Calculated properties

Ta2W (Fmmm) was studied in PET-OMAD-S (machine-learned potential), where its V/N equals 16.9 Å³/atom.

Within PBE, PtNi7Si8 (Cm) (at 2.5 GPa) is found to have a V/N of 12.5 Å³/atom.

Within PBE, hexagonal Y10FeIn3 (P63/mmc) is found to have a V/N of 28.4 Å³/atom.

2H-YCuO2 (P63/mmc) was studied in PET-OMAD-S (machine-learned potential), where its V/N equals 15.0 Å³/atom.

Within PBE, cubic Y3Ni6Ga2 (Im-3m) is found to have a V/N of 16.0 Å³/atom.

Within LDA, hexagonal TaCo6Ge6 (P6/mmm) is found to have a V/N of 12.3 Å³/atom.

Within PBE, rhombohedral Hf5CN4 (R-3m) ((0001) biaxial strain, ε = -2.4%) is found to have a V/N of 11.5 Å³/atom.

When NaFeO2 (Pna21) is measured, the volume is 13.60 Å³/atom (diffraction). NaFeO2 (C2/m) was studied in PBEsol, where its V/N equals 10.4 Å³/atom.

Measurements on Co (Fm-3m) find a volume of 11.13 Å³/atom (291 K, diffraction). face-centered cubic cobalt metal was studied in MEAM (force field), where its V/N equals 11.1 Å³/atom.

Within Stillinger-Weber (force field), monoclinic Cd6S2SeTe3 (Cm) ((001) biaxial strain, ε = -2%) is found to have a V/N of 28.9 Å³/atom.

Sc2GaAlO6 (P-6m2) was studied in r2SCAN, where its V/N equals 10.7 Å³/atom.

Within PBEsol, Na2CoNiO4 (P-3m1) is found to have a V/N of 9.5 Å³/atom.

In experiments on SrH2 (Pnma), the volume is 14.93 Å³/atom (293 K, diffraction). SrH2 (Fm-3m) was studied in PET-OMAD-S (machine-learned potential), where its V/N equals 16.1 Å³/atom.

orthorhombic WPdSi (Pnma) ((001) biaxial strain, ε = +1%) was studied in PBE, where its V/N equals 14.9 Å³/atom.

Al4TeSeS2 (P3m1) (+1.5% uniaxial strain along [1-100]) was studied in PET-OMAD-S+D3(BJ) (machine-learned potential), where its V/N equals 23.2 Å³/atom.

Within PET-MAD-S 1.6 (machine-learned potential), 2H-SiGe (uniaxial strain ε = -1% along [1-100]) is found to have a V/N of 21.3 Å³/atom.